{"compound": "NaCl-type ScP", "method": "LDA", "remark": "without LO-TO splitting", "ω_max(Γ) [cm^-1]": 333}
{"compound": "SrWO₂Se", "space_group": "#123", "method": "LDA", "remark": "without LO-TO splitting", "ω_max(Γ) [cm^-1]": 550}
{"compound": "NaCl-type ZrS", "method": "GGA-PBEsol", "remark": "without LO-TO splitting", "ω_max(Γ) [cm^-1]": 262}
{"compound": "Pd₂Pb", "space_group": "#194", "method": "PET-MAD-S 1.6 (machine-learned potential)", "remark": "without LO-TO splitting", "ω_max(Γ) [cm^-1]": 253}
{"compound": "ferruccite (NaBF₄)", "space_group": "#63", "system": "+3.6% [010]/[001] shear strain", "method": "GGA-PBEsol", "remark": "without LO-TO splitting", "ω_max(Γ) [cm^-1]": 1087}
{"compound": "GaSb", "space_group": "#119", "system": "under uniaxial strain of -2.25% in the [110] direction", "measured": "GaSb (F-43m): highest zone-centre phonon = 226 cm⁻¹ (by Raman scattering, on a bulk sample)", "method": "PET-MAD-S 1.6 (machine-learned potential)", "remark": "without LO-TO splitting", "ω_max(Γ) [cm^-1]": 152}
{"compound": "WMoS₂Se₂", "system": "two-dimensional (2D) nanosheet, uniaxial Δa/a_0 = +1.6%, with a the shortest lattice vector", "method": "GFN1-xTB (tight binding)", "remark": "without LO-TO splitting", "ω_max(Γ) [cm^-1]": 392}
{"compound": "wurtzite AlAs", "measured": "AlAs (zinc blende, F-43m): highest zone-centre phonon = 363 cm⁻¹ (Raman)", "method": "revPBE+D3(BJ)", "remark": "without LO-TO splitting", "ω_max(Γ) [cm^-1]": 377}
{"compound": "CdI2-type HfS₂", "system": "(0001)-plane biaxial strain: +3%, cell clamped out of plane", "measured": "unstrained HfS2 (1T, P-3m1): highest zone-centre phonon = 337.4 cm⁻¹ (single crystal, 300 K, Raman scattering)", "method": "PBE+D3(BJ)", "remark": "without LO-TO splitting", "ω_max(Γ) [cm^-1]": 315}
{"compound": "Hf₂Pd", "space_group": "#139", "method": "PET-OMat-S (machine-learned potential)", "remark": "without LO-TO splitting", "ω_max(Γ) [cm^-1]": 163}
{"compound": "SbAsP₂", "space_group": "#1", "system": "+4.5% [010]/[100] shear strain", "method": "MACE-MPA-0+D3(BJ) (machine-learned potential)", "remark": "without LO-TO splitting", "ω_max(Γ) [cm^-1]": 275}
{"compound": "SnGe₂Si₃N₈", "space_group": "#6", "system": "+1.2% isotropic strain within the (010) plane", "method": "GGA-PBE", "remark": "without LO-TO splitting", "ω_max(Γ) [cm^-1]": 984}
{"compound": "rock-salt NbC", "measured": "zone-centre TO phonon = 17 THz (zone-centre optical mode, TO and LO not distinguished)", "method": "LDA", "remark": "without LO-TO splitting", "ω_max(Γ) [cm^-1]": 551}
{"compound": "ZrTiH₂", "space_group": "#6", "method": "PET-MAD-S 1.6 (machine-learned potential)", "remark": "without LO-TO splitting", "ω_max(Γ) [cm^-1]": 1538}
{"compound": "PbZn₃S₄", "space_group": "#156", "method": "MACE-MPA-0 (machine-learned potential)", "remark": "without LO-TO splitting", "ω_max(Γ) [cm^-1]": 312}
{"compound": "Sc₂H₃P₃O₉", "space_group": "#176", "system": "+3.6% isotropic strain within the (0001) plane", "method": "SevenNet-0 (machine-learned potential)", "remark": "without LO-TO splitting", "ω_max(Γ) [cm^-1]": 2284}
{"compound": "La₂HgGeO₆", "space_group": "#123", "method": "MACE-MPA-0 (machine-learned potential)", "remark": "without LO-TO splitting", "ω_max(Γ) [cm^-1]": 772}
{"compound": "RuAl2", "space_group": "Fddd", "system": "+1% uniaxial strain along [100]", "method": "GGA-PBEsol", "remark": "without LO-TO splitting", "ω_max(Γ) [cm^-1]": 466}
{"compound": "PbTaO₃", "space_group": "#221", "system": "under 20 GPa", "method": "GGA-PBE", "remark": "without LO-TO splitting", "ω_max(Γ) [cm^-1]": 660}
{"compound": "KAg₂Cl₃", "space_group": "#71", "system": "at the lattice parameters of KNa₂Cl₃", "method": "SevenNet-l3i5 (machine-learned potential)", "remark": "without LO-TO splitting", "ω_max(Γ) [cm^-1]": 194}
{"compound": "HfTaC₂", "space_group": "#123", "system": "under 20 GPa", "method": "PET-OMAD-S (machine-learned potential)", "remark": "without LO-TO splitting", "ω_max(Γ) [cm^-1]": 697}
{"compound": "ZnGeN₂", "space_group": "#160", "system": "under 5 GPa", "measured": "ZnGeN2 (Pna21) at ambient pressure: highest zone-centre phonon = 785.9 cm⁻¹ (single crystal, polarized micro-Raman)", "method": "GGA-PBEsol", "remark": "without LO-TO splitting", "ω_max(Γ) [cm^-1]": 791}
{"compound": "SnGe₂Si₂", "space_group": "#8", "method": "GFN1-xTB (tight binding)", "remark": "without LO-TO splitting", "ω_max(Γ) [cm^-1]": 455}
{"compound": "HfSiCSn", "space_group": "#156", "method": "PET-OMat-S (machine-learned potential)", "remark": "without LO-TO splitting", "ω_max(Γ) [cm^-1]": 837}